## SiGe [P21/m], +1.2% biaxial strain in the (001) plane
Tersoff (force field) results
lowest optical phonon at the zone centre (negative if imaginary): 124.8 cm⁻¹

## half-Heusler CuMgSb [F-43m, No. 216], +1.5% biaxial strain in the (001) plane
AM05 results
lowest optical phonon at the zone centre (negative if imaginary): 161.1 cm⁻¹

## Zn2CdO3 [I-4m2, No. 119], -0.75% biaxial strain in the (001) plane
PBEsol results
lowest optical phonon at the zone centre (negative if imaginary): 73.17 cm⁻¹

## Zn2MgO3 [P-3m1, No. 164], at 3 GPa
PBE results
lowest optical phonon at the zone centre (negative if imaginary): 115.5 cm⁻¹
mean electronic relative permittivity: 4.463

## Pb3Ge2S5 [R-3m, No. 166]
PET-OMat-S (machine-learned potential) results
lowest optical phonon at the zone centre (negative if imaginary): -89.38 cm⁻¹

## Ni12CoFe2Mn [R-3m, No. 166]
PET-OMat-S (machine-learned potential) results
lowest optical phonon at the zone centre (negative if imaginary): 103.4 cm⁻¹

## GeO2 [P6_422, No. 181], on the lattice of TiO2
PBEsol results
lowest optical phonon at the zone centre (negative if imaginary): 87.23 cm⁻¹
mean electronic relative permittivity: 3.135
long-wavelength refractive index (mean over directions): 1.770
experiment: unstrained GeO2 (P42/mnm): electronic permittivity 4.4 (along c); unstrained GeO2 (quartz, P3121): refractive index 1.735

## Al3Cu2Ag [Fmm2, No. 42]
PET-OMat-S (machine-learned potential) results
lowest optical phonon at the zone centre (negative if imaginary): 83.36 cm⁻¹